Benchmark for C5H4Br13Cu5N (P-1)

Volume
- lab: 21.34 Å³/atom (295 K, diffraction)
- calculated, r²SCAN+rVV10: 20.79 Å³/atom